Simulation summary

Calculations on TiSi2O6 [C2] with DFT-PBE yield a computed band gap E$_{g}$ of 4.07 eV. With DFT-PBEsol, we obtain for BaRh2B2 [I4/mmm] a computed band gap E$_{g}$ of 0.00 eV. With HSEsol, we obtain for InNbO$_{8}$TaY [#3] a computed band gap E$_{g}$ of 4.87 eV. Calculations on HfS$_{6}$Sn$_{2}$ [#164] with GW (G0W0@PBE) yield a computed band gap E$_{g}$ of 1.82 eV. With DFT-PBEsol, we obtain for Mn2Co5Pt3 [P3m1] (remark: doubtful) a computed band gap E$_{g}$ of 0.00 eV. Calculations on CuLu$_{3}$S$_{3}$Te$_{2}$ [#189] (-3% biaxial strain in the (10-10) plane) with r2SCAN+D4 yield a computed band gap E$_{g}$ of 1.68 eV. With DFT-r2SCAN, we obtain for BiLiO$_{6}$Ti$_{2}$ [#146] a computed band gap E$_{g}$ of 3.06 eV. Calculations on CsMn2P2 [I4/mmm] (spins alternating (001) planes) with DFT-PBEsol yield a computed band gap E$_{g}$ of 0.00 eV. With GW (G0W0@PBE), we obtain for orthorhombic perovskite BaO$_{3}$Ti (-1% biaxial strain in the (010) plane) a computed band gap E$_{g}$ of 3.69 eV. Measurements on unstrained BaO3Ti (tetragonal, P4mm) find a band gap of 3.3 eV. Calculations on GeN$_{4}$Si$_{2}$ [#160] with HSE06@PBE yield a computed band gap E$_{g}$ of 3.88 eV. Calculations on NbO$_{4}$Ti [#119] (+2.4% biaxial strain in the (001) plane) with DFT-PBE yield a computed band gap E$_{g}$ of 0.00 eV. Calculations on Mo2S3Se [P3m1] with rev-vdW-DF2 yield a computed band gap E$_{g}$ of 0.76 eV. In the lab, Mo2S3Se (alloy, P63/mmc) shows an optical gap of 1.79 eV (1 layer, photoluminescence). Calculations on Li [#229] with LAK yield a computed band gap E$_{g}$ of 0.00 eV. Measurements on it find a band gap of 0 eV (bcc, a metal, no gap). Calculations on rutile FeF2 [P42/mnm] with DFT-PBE (remark: not the ground state) yield a computed band gap E$_{g}$ of 0.24 eV. With DFT (LDA), we obtain for CaCdSn2 [P4/mmm] (+1.2% biaxial strain in the (001) plane) a computed band gap E$_{g}$ of 0.00 eV. With DFT-PBEsol, we obtain for GeSi$_{3}$ [#160] (+1.5% biaxial strain in the (0001) plane) a computed band gap E$_{g}$ of 0.44 eV. With DFT-HSE06, we obtain for stannite Cu$_{2}$Se$_{4}$SnZn (+0.8% biaxial strain in the (001) plane) a computed band gap E$_{g}$ of 0.56 eV. Experimentally, unstrained Cu2Se4SnZn (I-4) has a band gap of 1.0 eV (direct). With DFT-PBE, we obtain for I$_{3}$PbTl [#221] (at 6 GPa) a computed band gap E$_{g}$ of 0.49 eV. Experiment gives I3PbTl (Cmcm) at ambient pressure a band gap of 2.3 eV. With DFT-PBEsol, we obtain for V3GeS4O [P-6m2] a computed band gap E$_{g}$ of 0.00 eV. Calculations on BaO$_{6}$SrZr$_{2}$ [#44] with HSE06@PBE yield a computed band gap E$_{g}$ of 5.31 eV. With PBE0@PBE, we obtain for In$_{4}$SSe$_{3}$ [#6] a computed band gap E$_{g}$ of 1.69 eV. Calculations on Mg5Cd3Se8 [P222] with DFT-PBEsol yield a computed band gap E$_{g}$ of 1.66 eV. With DFT-HSE06, we obtain for AlGaSb$_{2}$ [#115] a computed band gap E$_{g}$ of 1.29 eV. Calculations on Al$_{2}$LaLuO$_{6}$ [#121] with HSE06@PBE yield a computed band gap E$_{g}$ of 5.59 eV.